Crystal & Symmetry & System & measured & Functional & Remark & Result \\
\hline
CaCu2O2 & #141 & - & - & r2SCAN & - & formation energy -1.6 eV per atom \\
GeBi2Te4 & - & S substituting for Te (next to 3 Bi) in a sheet, 1 in 16 & - & PBE & doubtful & electron affinity 4.5 eV \\
Bi5SbTe9 & #8 & V(Te)^0 (site 2 of 6), 30-atom cell & - & HSE06@PBE & - & calculated widest gap near the Fermi level 0.470 eV; calculated gap between filled and empty levels 0.470 eV \\
ZrPtSi & Pnma & - & volume = 16.17 Å³/atom (295 K, diffraction) & PET-OMat-S (machine-learned potential) & - & volume 17 Å³ per atom \\
AlIn5P6 & P31m & - & - & PBE+D3 & doubtful: it includes the strain energy of another functional's geometry & energy of mixing from InP and AlP in the P63mc structure 1.988 meV/atom \\
CdZnSeTe & #8 & V(Se)^0 (next to 3 Cd and 1 Zn), 24-atom cell, from the pure elements & - & SevenNet-0 (machine-learned potential) & - & formation energy 2.4 eV \\
GeSb2Te4 & #160 & 2D sheet, 1 layer & - & LDA & doubtful: it includes the strain energy of another functional's geometry & formation energy 0.0 eV per atom \\
C (111) & #227 & 4.1 Å film, hydrogen-capped & - & LDA & - & ionization potential 4.3 eV \\
Ni3Sn4 & #12 & - & volume = 17.86 Å³/atom (diffraction) & PBEsol & - & volume 17 Å³ per atom \\
Hf2Sn2S7Se & Cm & neutral Sn-on-Hf antisite, 24-atom cell, from the pure elements & - & r2SCAN & - & formation energy 3.8 eV \\
InBP2 & R3m & - & - & r2SCAN+rVV10 & doubtful: it includes the strain energy of another functional's geometry & formation energy 0.1 eV per atom \\
Cd2Zn2Se3S & Fmm2 & - & - & PW91 & - & mean electron effective mass 0.09 electron masses \\
BaCdSbF & #129 & Te(Sb), 12.5% Te & - & r2SCAN & - & calculated widest gap near the Fermi level 0.491 eV; calculated gap between filled and empty levels 0.000 eV \\
RuO2 & #141 & - & - & PW91 & - & density of states within about 0.2 eV of the Fermi level 0.683 states/eV per atom \\
InGaZnO4 (11-20) & #160 & 4.9 Å film & - & LDA & - & electron affinity 4.9 eV \\
Ba2SnPbHf4O12 & #25 & - & - & PBE & - & density 8.523 g/cm³; mean distance to the nearest neighbour 2.164 Å; lattice constant a 5.898 Å; lattice constant b 8.338 Å; lattice constant c 5.969 Å; mean distance from Sn to its nearest neighbour 2.244 Å \\
In6AlGaN8 & Cm & - & - & GFN1-xTB (tight binding) & - & volume 16 Å³ per atom \\
MoP & #156 & As(P), 1 in 18 & - & PBE & - & density of states within about 0.4 eV of the Fermi level 0.408 states/eV per atom \\
Sc2In3AlN6 & #6 & V(N)^0 (next to 2 Al, 3 In and 1 Sc), 24-atom cell, from the pure elements & - & PBEsol & - & formation energy 2.5 eV \\
NaMgF3 & Pnma & (001) surface, 10.7 Å film & - & HSE06@PBE & - & calculated band gap 8.1 eV \\
BaSrF2Cl2 & #74 & - & - & SevenNet-l3i5 (machine-learned potential) & - & bulk modulus 40 GPa \\
SiGe2N4 & #11 & - & - & PBEsol & - & energy of mixing from Si3N4 and Ge3N4 in the P63/m structure 7.439 meV/atom \\
TiSiO4 & C2 & - & - & PBE & - & volume 21 Å³ per atom \\
CoSnCl6 & #146 & 2D sheet, 2 layers & - & LDA & - & density of states within about 0.2 eV of the Fermi level 0.815 states/eV per atom; spin polarisation near the Fermi level -99.86 %; largest spin moment on one atom 2.442 μB \\